PdAu4Cu3Sn4 (C2/m), -1.2% uniaxial strain along [001] by DFT (LDA) => mean density of states in a window of roughly ±0.4 eV centred on E_F 0.319 states/eV per atom, total energy per atom referenced to zero strain 0.850 meV atom⁻¹, uniaxial stress (+ tensile, − compressive) -1.414 GPa
monoclinic ordered Ta0.5Nb0.5C (Cm), +0.5% uniaxial strain along [001] by DFT-r2SCAN => mean density of states in a window of roughly ±0.4 eV centred on E_F 0.320 states/eV per atom
FeSe2 (Pa-3) by DFT-PBE (remark: doubtful) => mean density of states in a window of roughly ±0.4 eV centred on E_F 0.182 states/eV per atom
orthorhombic HfZr2TiSi8 (Amm2) by PW91 => mean density of states in a window of roughly ±0.4 eV centred on E_F 0.257 states/eV per atom
orthorhombic Ba3Pb2SnO9 (Cmmm), at 10 GPa by DFT-r2SCAN (remark: doubtful) => mean density of states in a window of roughly ±0.4 eV centred on E_F 0.019 states/eV per atom
ThReB4 (Cmmm) by DFT-PBEsol => mean density of states in a window of roughly ±0.4 eV centred on E_F 0.283 states/eV per atom
trigonal NbW3S2Se6 (P3m1), +1.2% biaxial strain in the (0001) plane by r²SCAN+rVV10 => mean density of states in a window of roughly ±0.4 eV centred on E_F 0.212 states/eV per atom
B3N2As (C2/m), on the lattice of B3N2P by rev-vdW-DF2 => mean density of states in a window of roughly ±0.4 eV centred on E_F 0.159 states/eV per atom
cubic rhenium(VI) oxide (Pm-3m), started as Pm-3m by DFT (LDA) (remark: doubtful) => mean density of states in a window of roughly ±0.4 eV centred on E_F 0.215 states/eV per atom
rhombohedral elemental antimony (R-3m) by PBE+D3 (remark: doubtful: the k-mesh, or the interpolation on it, may be too coarse) => mean density of states in a window of roughly ±0.4 eV centred on E_F 0.179 states/eV per atom
NaCl-type copper monoxide by DFT (LDA) => mean density of states in a window of roughly ±0.4 eV centred on E_F 0.683 states/eV per atom, highest phonon frequency at q = 0 for the cell used in the calculation 410.3 cm⁻¹
hexagonal Ti3C2Ge (P6_3/mmc), -3% uniaxial strain along [1-100] by DFT-PBEsol => mean density of states in a window of roughly ±0.4 eV centred on E_F 0.310 states/eV per atom, total energy per atom referenced to zero strain 12.70 meV atom⁻¹, uniaxial stress (+ tensile, − compressive) -10.71 GPa
rhombohedral Ta2WCo9 (R3m), +0.75% uniaxial strain along [0001] by WC => mean density of states in a window of roughly ±0.4 eV centred on E_F 0.959 states/eV per atom
orthorhombic dicalcium ruthenate (Cmce), +2% biaxial strain in the (001) plane by DFT (LDA) => mean density of states in a window of roughly ±0.4 eV centred on E_F 0.467 states/eV per atom, spin polarization P close to the Fermi level -12.56 %, maximum local spin moment 0.731 μB; vs observed: unstrained Ca2RuO4 (S-Pbca (insulating)): ordered moment 1.3 μB (for Ru, neutron powder diffraction)
SbVTe4 (Pmn21), -3% biaxial strain in the (001) plane, other dimensions held by vdW-DF-C09 => mean density of states in a window of roughly ±0.4 eV centred on E_F 0.666 states/eV per atom
Fe3Co4Ni2Si3 (P-3m1), +1% biaxial strain in the (0001) plane by DFT-PBE => mean density of states in a window of roughly ±0.4 eV centred on E_F 0.876 states/eV per atom, spin polarization P close to the Fermi level -50.99 %, maximum local spin moment 2.787 μB, total energy per atom referenced to zero strain 1.893 meV atom⁻¹, average in-plane stress (σ_xx + σ_yy)/2 (tensile > 0) 2.706 GPa